{"compound": "Bi2Se2Te (100) surface", "space_group": "Immm, #71", "system": "10.6 Å thick", "expt.": "bulk Bi2Se2Te (alloy, R-3m): band gap 0.25 eV (ARPES at 10-80 K)", "method": "HSE06 hybrid DFT", "calculated band-gap energy [eV]": 0.83}